{"compound": "orthorhombic CaF₂", "space_group": "#26", "system": "+3.38% [100]/[010] shear strain", "expt.": "unstrained CaF2 (Fm-3m): smallest direct gap = 12.1 eV (far-UV reflectance)", "method": "DFT (PBE)", "calculated smallest direct gap [eV]": 6.596}
{"compound": "WMoTe4", "space_group": "P-6m2", "method": "GW (G0W0@PBE)", "calculated smallest direct gap [eV]": 1.251}
{"compound": "HfSn3S2Se6", "space_group": "P3m1", "method": "PBE+D3(BJ)", "calculated smallest direct gap [eV]": 0.901}
{"compound": "rhombohedral HfZr₃O₈", "space_group": "#166", "method": "DFT (PBE)", "calculated smallest direct gap [eV]": 3.799}